Calculated properties

[DFT-r2SCAN] ordered ZnS₀.₄Te₀.₆ (112̄0) surface [R3m, no. 160], 6.1 Å thick film: theoretical smallest direct gap = 2.362 eV
[HSE06@PBE] In2GaAlO6 [P-6m2], neutral Al-on-In antisite, 30-atom cell: theoretical largest energy gap near the Fermi level = 3.420 eV, theoretical electronic gap between occupied and empty levels = 3.420 eV
[DFT-r2SCAN] fcc Ir [Fm-3m], neutral N interstitial, 27-atom cell: D(E) averaged from about 0.4 eV below to about 0.4 eV above EF = 0.874 states/eV per atom
[DFT-PBEsol] GdFe2Ge2 [I4/mmm], (100) surface, 4.0 Å film: ⟨dNN⟩ = 2.432 Å, geometric slab thickness excluding atomic radii = 2.839 Å, shortest interatomic distance d_min = 2.369 Å
[DFT-PBEsol] Mg₂N₄SiSn [I4̄, no. 82], copper-for-magnesium substitution (site 1 of 2), 1 of 8 replaced: theoretical largest energy gap near the Fermi level = 1.277 eV, theoretical electronic gap between occupied and empty levels = 0.000 eV
[SCAN] MgO₄W (1 1 0) surface [I4₁/amd, no. 141], 9.5 Å thick film: theoretical smallest direct gap = 4.326 eV; vs measured: bulk MgO4W (wolframite, monoclinic, P2/c): band gap 4.06 eV
[r2SCAN+rVV10] gamma-GaSe, neutral selenium antisite on the gallium site (site 1 of 2), biaxially strained by +2% in the (0001) plane, supercell of 28 atoms, selenium-rich (remark: doubtful: it includes the strain energy of another functional's geometry): energy of formation = 1.34 eV
[PBE+D3] ordered Ge₂.₅Si₀.₅N₄ [F4̄3m, no. 216], aluminum-for-germanium substitution (4-fold site), 1 of 10 replaced (remark: doubtful: the moment doesn't fit the electron count, so bands are partly filled on this k-mesh): total spin moment per cell = 0.779 μB, largest local spin magnetic moment μ_spin = 0.091 μB
[DFT (LDA)] AsINi₂ [P6̄m2, no. 187]: formation energy per atom = -0.09 eV/atom
[DFT-PBE] Sb₂Sn₂Ti₃ (1 0 0) surface [C2/m, no. 12], 13.1 Å thick film: D(E) averaged from about 0.2 eV below to about 0.2 eV above EF = 1.071 states/eV per atom
[DFT-PBEsol] SeTi (101̄0) surface [P6₃/mmc, no. 194], 8.7 Å thick film: ⟨dNN⟩ = 2.484 Å, geometric slab thickness excluding atomic radii = 7.792 Å, shortest interatomic distance d_min = 2.417 Å
[DFT-PBE] CuPt-ordered Ga2AsSb [R3m], Si substituting for As, 1 in 7 (remark: doubtful: it includes the strain energy of another functional's geometry): substitution energy E_sub = 0.94 eV
[DFT (LDA)] NiPS3 [C2/m], neutral S vacancy (site 1 of 2), 30-atom cell, from the pure elements (remark: doubtful: it includes the strain energy of another functional's geometry): energy of formation = 1.34 eV
[DFT-PBEsol] Fe, slab cut parallel to the (001) plane, ~7 Å thick, outermost Fe replaced by Mn: D(E) averaged from about 0.2 eV below to about 0.2 eV above EF = 1.069 states/eV per atom, near-EF spin polarization = 41.25 %, largest local spin magnetic moment μ_spin = 3.451 μB
[DFT-PBEsol] TiAu2 [I4/mmm], (100) surface, 6.8 Å film: work function φ = 4.36 eV
[DFT-r2SCAN] BiInIr (1 1 0) surface [F4̄3m, no. 216], 4.6 Å thick film: D(E) averaged from about 0.2 eV below to about 0.2 eV above EF = 0.592 states/eV per atom
[DFT-PBE] Se₄SnZr, neutral vacant tin site in a sheet, supercell size: 36 atoms, reference: pure elements (remark: doubtful): energy of formation = 2.57 eV
[DFT-r2SCAN] FeS₂Se₂Ti₂ (0 0 1) surface [C2/m, no. 12], 10.5 Å thick film (remark: doubtful): specific surface energy = 1.33 J/m²
[DFT (LDA)] Pd, slab cut parallel to the (101̄0) plane, ~9 Å thick, outermost Pd replaced by Ru: work function φ = 5.62 eV
[DFT-r2SCAN] IrSi₂Ti (1 0 0) surface [Pmn2₁, no. 31], 7.9 Å thick film: D(E) averaged from about 0.2 eV below to about 0.2 eV above EF = 0.531 states/eV per atom
[DFT-PBEsol] SiTi, slab cut parallel to the (010) plane, ~8 Å thick, outermost Ti replaced by Hf: work function φ = 3.61 eV
[DFT-PBEsol] CoAgAl2 [P4/mmm], neutral Al-on-Co antisite, under -2.4% of biaxial strain in the (001) plane (on the ordered crystal's own axes), 32-atom cell: D(E) averaged from about 0.4 eV below to about 0.4 eV above EF = 0.382 states/eV per atom, near-EF spin polarization = 0.40 %, largest local spin magnetic moment μ_spin = 0.336 μB
[rev-vdW-DF2] TaNbMo2Al12 [Pmmm], V substituting for Mo, 1 in 4 (remark: doubtful: the cells may differ in a second way, such as a distortion that only some of them made, so their differences needn't come from the stated change): D(E) averaged from about 0.4 eV below to about 0.4 eV above EF = 0.345 states/eV per atom
[DFT-PBE] Li2AgSn [F-43m], (110) surface, 9.3 Å film: D(E) averaged from about 0.2 eV below to about 0.2 eV above EF = 0.401 states/eV per atom